Computed values

formula	space group	case	method	calculated minimum vertical band gap [eV]	experiment
In5AlP6	Cm, no. 8	uniaxial [001] strain of +1.5%	PBEsol	0.837	-
Ge2As2Te5	P-3m1, no. 164	(0001)-plane biaxial strain: +1.6%, cell clamped out of plane	rSCAN	0.423	-
sodium lanthanum titanate (NaLaTi2O6)	P4/mmm, no. 123	(110) biaxial strain, ε = +1%	r²SCAN	2.572	-
ordered InP0.5As0.5	P3m1, no. 156	uniaxial [0001] strain of -1%	GW (G0W0@PBE)	0.656	-
CdInAlO4	R3m, no. 160	uniaxial [0001] strain of +2%	TPSS	0.982	-
aktashite (Cu6Hg3As4S12)	-	uniaxial [0001] strain of +1.5%	r²SCAN	0.417	-
ordered Ba0.5Ca0.5F2	P4/mmm, no. 123	(001) biaxial strain, ε = +1%	PW91	6.526	-
MgZnSe2	Cmmm	-	revPBE+D3(BJ)	1.898	-
YB3O6	Ibam	-1.2% biaxial strain in the (100) plane	r²SCAN	5.945	-
ferroelectric orthorhombic hafnium oxide	-	uniaxial [010] strain of +0.8%	HSE06@PBE	6.613	unstrained HfO2 (phase not stated): smallest direct gap 5.9 eV
Cd2ZnTe3	I-4m2, no. 119	under 1 GPa	HSE06@PBE	1.698	-
ordered Mg0.5Zn0.5O	R-3m, no. 166	(0001)-plane biaxial strain: +2.4%, cell clamped out of plane	GLLB-SC	4.865	Mg0.5Zn0.5O (alloy, P63mc): band gap 4.5 eV (film)
HgMgS2	Cm	-	PBE	0.948	-
Ga4SnO8	C2/m	-	PBE0@PBE	4.671	-
AlYO3	P3m1, no. 156	-	LDA	3.055	-
ZrSi4C5	I-4	-	HSE06@PBE	2.744	-
KLaSn2O6	P4/mmm, no. 123	-	PBE0@PBE	4.394	-
Ba2LaNbO6	C2/m, no. 12	(001) biaxial strain, ε = -3.6%	PBEsol	3.217	-
calcium fluoride (CaF2)	P42/mnm, no. 136	(001) biaxial strain, ε = +1.2%	PBE	6.737	unstrained CaF2 (Fm-3m): smallest direct gap 12.1 eV (far-UV reflectance)
ZrSnS4	-	sheet	WC	0.808	-
ordered In0.75Al0.25N	Cm, no. 8	-	HSE06@PBE	1.374	-
indium monotelluride (InTe)	P63/mmc, no. 194	-	PBE0	1.548	InTe (P63/mmc): band gap 1.8 eV (film, 2 layers, scanning tunnelling spectroscopy)
GaScO3	R-3, no. 148	uniaxial [11-20] strain of +1.5%	GLLB-SC	7.317	-
cubic barium stannate	-	uniaxial [001] strain of -0.5%	HSE06@PBE	2.972	unstrained BaSnO3 (cubic perovskite, Pm-3m): smallest direct gap 3.1 eV (single crystal, optical transmission)